Calculated properties

Compound  Space group  System  Theory  Remark  Result  measured
rock-salt lead sulfide  -  -  HSE  -  theoretical largest energy gap near the Fermi level 0.886 eV; theoretical HOMO-LUMO gap 0.886 eV  band gap = 0.4 eV (galena)
rhombohedral BiSbTe3  R3m  two-dimensional crystal, 3 ML  DFT-LDA  -  ionization energy 5.0 eV  -
rock-salt lanthanum antimonide  Fm-3m  -  GGA-PBE  -  mean atomic volume 35 Å^3/atom  volume = 34.35 Å³/atom (diffraction)
cubic copper vanadium selenide (Cu3VSe4)  P-43m  neutral vanadium vacancy, 32-site supercell  r²SCAN  -  total spin moment per cell 1.082 μB; max. atomic spin moment m_s 0.129 μB  -
rhombohedral MgZnS2(11-20) slab  R3m  thickness t = 3.9 Å  GGA-PBE  doubtful: it includes the strain energy of another functional's geometry  surface energy 0.4 J/m2  -
tetragonal Ba3TaTi2O9  P4/mmm  neutral oxygen vacancy (site 2 of 4), pure-element reservoirs, 30-atom supercell  SevenNet-0 (machine-learned potential)  -  E_form 5.5 eV  -
tetragonal Cu15Al4  P4/mmm  zinc incorporated on the aluminum sublattice (site 2 of 2), dopant: Zn, 12.5%  r²SCAN  -  density of states N(E) averaged over approximately E_F ± 0.4 eV 0.300 states/eV per atom  -
α-quartz silica(0001) slab  -  thickness t = 10.9 Å  PBE0@PBE  -  theoretical energy band gap 6.5 eV  bulk SiO2 (quartz, P3121): band gap = 9.0 eV (approximate)
CsCl-type MgRh(110) slab  Pm-3m  thickness t = 10.9 Å  PW91  doubtful: it includes the strain energy of another functional's geometry  surface energy 1.5 J/m2  -
KCl  -  (110) film, about 11 Å thick, with Na for the outermost K  r²SCAN  -  CBM depth below vacuum 1.9 eV  -
Ga2AlAs2Sb  Cm  -  PET-OMat-S (machine-learned potential)  -  lowest optical phonon frequency at Γ (imaginary shown as negative) 64.16 1/cm  -
full-Heusler Ni2MnSn(110) slab  -  thickness t = 6.3 Å  MACE-MPA-0 (machine-learned potential)  -  surface energy 1.3 J/m2  -
hexagonal TiMoTe4  P-6m2  -  DFT-LDA  -  formation enthalpy -0.5 eV atom⁻¹  -
MgW  Cmmm  (100) surface, 8.4 Å film  GGA-PBE  -  density of states N(E) averaged over approximately E_F ± 0.2 eV 0.845 states/eV per atom  -
NiAg  R-3m  Pt substituting for Ag, 1 in 16  GGA-PBE  -  substitutional energy -0.4 eV  -
rhombohedral HfZrCN  R3m  neutral zirconium vacancy, pure-element reservoirs, 28-atom supercell  r²SCAN  -  E_form 5.1 eV  -
SiSn  F-43m  (110) surface, 6.4 Å film, hydrogen-capped  HSE06@PBE  -  ionization energy 5.1 eV  -
orthorhombic Fe2CoNiB2  Fmm2  neutral carbon interstitial, pure-element reservoirs, 36-atom supercell  r²SCAN  doubtful: it includes the strain energy of another functional's geometry  E_form 3.9 eV  -
monoclinic lanthanum tantalate (LaTaO4)  P2/c  -  GGA-PBE  -  theoretical energy band gap 3.9 eV  -
L10 FeNi  P4/mmm  (110) surface, 8.7 Å film  r²SCAN+rVV10  -  density of states N(E) averaged over approximately E_F ± 0.2 eV 0.725 states/eV per atom; spin polarization around the Fermi energy -60.91 %; max. atomic spin moment m_s 3.159 μB  -
rhombohedral GaBSb2(11-20) slab  R3m  thickness t = 6.0 Å  r²SCAN  -  surface energy 0.5 J/m2  -
tetragonal SrTiO3  I4/mcm  -  PBE0  -  theoretical energy band gap 4.1 eV  band gap = 3.26 eV (perovskite, single crystal, 3 K, optical absorption)
tetragonal Si5C2Ge3(100) slab  I-4m2  thickness t = 7.1 Å  rev-vdW-DF2  doubtful: it includes the strain energy of another functional's geometry  surface energy 1.1 J/m2  -
orthorhombic PdNiGeSi  Pmc21  -  PET-OMat-S (machine-learned potential)  -  VRH shear modulus G 52.28 GPa; aggregate Young's modulus Y (VRH) 139.3 GPa  -
tetragonal NbMnN(110) slab  I41md  thickness t = 6.0 Å  GGA-PBE  -  surface energy 1.9 J/m2  -
tetragonal Ba2TiNbO6  P4/mmm  chlorine incorporated on the oxygen sublattice (next to 1 Nb and 1 Ti), dopant: Cl, 8.33%  GGA-PBE  -  density of states N(E) averaged over approximately E_F ± 0.4 eV 0.282 states/eV per atom  -
monoclinic SnGeBi4Te8  C2/m  two-dimensional crystal, 1L  vdW-DF-C09  -  ionization energy 5.2 eV  -
cubic Cs3KCl4  Im-3m  -  DFT-LDA  doubtful: the cell and its end members may not have kept one structure  enthalpy of mixing ΔH_mix from the Pm-3m end members CsCl and KCl 26.62 meV/atom  -
monoclinic arsenic triselenide (As2Se3)  C2/m  two-dimensional crystal, 1L  PBE0@PBE  -  CBM depth below vacuum 3.9 eV  -
rhombohedral BiInAsSb  R3m  -  GGA-PBE  -  density of states N(E) averaged over approximately E_F ± 0.2 eV 0.620 states/eV per atom  -
CaB6  Pm-3m  (110) surface, 8.8 Å film  GGA-PBEsol  -  surface energy 3.1 J/m2  -
Al3Ag  -  thin (111)-oriented layer, ca. 9 Å thick, outermost silver exchanged for gallium  GGA-PBEsol  doubtful  density of states N(E) averaged over approximately E_F ± 0.2 eV 0.491 states/eV per atom  -